{"formula": "L1₀-ordered AuAg", "case": "-3% uniaxial strain along [100]", "xc": "DFT (PBE)", "length of lattice vector c [Å]": 4.275, "volumetric mass density [g/cm³]": 14.31, "mean nearest-neighbour distance [Å]": 2.822, "minimum first-shell coordination distance d_min of Au [Å]": 2.822, "first-shell Au bond distance (max.) [Å]": 2.951, "average lateral strain [%]": 1.157}
{"formula": "GeSi6C6Sn", "sg": "R3m", "case": "+2% uniaxial strain along [11-20], other dimensions held", "xc": "DFT (PBE)", "mean nearest-neighbour distance [Å]": 1.950, "minimum first-shell coordination distance d_min of Si [Å]": 1.851, "first-shell Si bond distance (max.) [Å]": 1.982}
{"formula": "2H-CuInO2", "sg": "P63/mmc", "xc": "PET-MAD-S 1.6 (machine-learned potential)", "volume [A^3/atom]": 13.6, "measured": "CuInO2 (R-3m): volume 13.60 Å³/atom (diffraction)"}
{"formula": "NaLi2CuO2", "sg": "I4mm", "xc": "AM05", "calculated E_g [eV]": 2.26}
{"formula": "InGa2Bi3", "sg": "I-4m2", "case": "+1% biaxial strain in the (001) plane", "xc": "DFT (PBE)", "volume [A^3/atom]": 36.0}
{"formula": "PdO2", "sg": "P42/mnm", "xc": "DFT (PBE)", "DOS within ~0.2 eV of E_F [states/eV per atom]": 0.846}
{"formula": "BaPbZr2O6", "sg": "Amm2", "case": "at 3 GPa", "xc": "DFT (PBEsol)", "remark": "doubtful", "hole eff. mass (directional harmonic avg.) [mₑ]": 1.602}
{"formula": "GeSi3C6", "sg": "Cm", "case": "+2.4% biaxial strain in the (010) plane", "xc": "DFT (r2SCAN)", "DOS within ~0.2 eV of E_F [states/eV per atom]": 0.143, "avg. in-plane stress (+ = tension) [GPa]": 6.840}
{"formula": "ordered Ga1.5Al0.5O3", "sg": "R3", "case": "+1.2% uniaxial strain along [11-20]", "xc": "DFT (PBEsol)", "average electron effective mass [mₑ]": 0.27}
{"formula": "In2Ga2N3F3", "sg": "R3", "xc": "PET-MAD-S 1.6 (machine-learned potential)", "frequency of the lowest Γ-point optical mode (negative values denote imaginary frequencies) [1/cm]": 65.87}
{"formula": "FePt2Ni9", "sg": "Cmmm", "xc": "DFT (PBE)", "first-shell Fe bond distance (max.) [Å]": 2.565}
{"formula": "TaNbCN", "sg": "P3m1", "case": "-2.4% biaxial strain in the (11-20) plane", "xc": "PET-OMat-S (machine-learned potential)", "volume [A^3/atom]": 13.6}
{"formula": "WC-type VN", "sg": "P-6m2", "xc": "AM05", "frequency of the lowest Γ-point optical mode (negative values denote imaginary frequencies) [1/cm]": 582.3}
{"formula": "Sn2SiGeO8", "sg": "Cmmm", "case": "at 4 GPa", "xc": "DFT (PBEsol)", "hole eff. mass (directional harmonic avg.) [mₑ]": 1.332}
{"formula": "CeO2", "sg": "P42/mnm", "xc": "DFT (PBEsol)", "volumetric mass density [g/cm³]": 6.159, "mean nearest-neighbour distance [Å]": 2.245, "unit cell dimension a [Å]": 5.074, "length of lattice vector c [Å]": 3.605, "smallest separation between any cerium atom and another atom [Å]": 2.245, "measured": "CeO2 (Fm-3m): density 7.13 g/cm³ (298 K)"}
{"formula": "ordered Mg0.5Zn0.5O", "sg": "P-4m2", "case": "-1.2% biaxial strain in the (001) plane", "xc": "DFT (PBEsol)", "average electron effective mass [mₑ]": 0.26}
{"formula": "Co2ReGa", "sg": "Fm-3m", "xc": "DFT (PBEsol)", "volume [A^3/atom]": 12.2}
{"formula": "ordered Zn0.5Hg0.5I2", "sg": "P-4m2", "case": "+2.4% biaxial strain in the (001) plane, other dimensions held", "xc": "PBE+D3(BJ)", "remark": "without LO-TO splitting", "highest Γ-point phonon frequency [1/cm]": 184}
{"formula": "Ba3SrTe4", "sg": "Pm-3m", "case": "-2% uniaxial strain along [110]", "xc": "DFT (PBEsol)", "volume [A^3/atom]": 40.2}
{"formula": "FeB-type TiSi", "sg": "Pnma", "case": "+3.6% shear strain between [100] and [010]", "xc": "LDA (VWN)", "DOS within ~0.2 eV of E_F [states/eV per atom]": 0.324}
{"formula": "delafossite CuRhO2", "sg": "R-3m", "case": "-0.8% uniaxial strain along [1-100]", "xc": "PET-OMAD-S (machine-learned potential)", "E_strained − E_unstrained [meV atom⁻¹]": 0.253, "applied uniaxial stress (σ > 0 for tension) [GPa]": -0.905}
{"formula": "Dy7Fe4Sn13", "sg": "P4/m", "xc": "DFT (PBE)", "volume [A^3/atom]": 23.6}
{"formula": "calcite-type InBO3", "xc": "GLLB-SC", "calculated E_g [eV]": 5.29, "measured": "band gap 5.4 eV (powder)"}
{"formula": "Mg2SnSiO6", "sg": "R3", "xc": "DFT (PBE)", "remark": "doubtful", "hole eff. mass (directional harmonic avg.) [mₑ]": 2.125}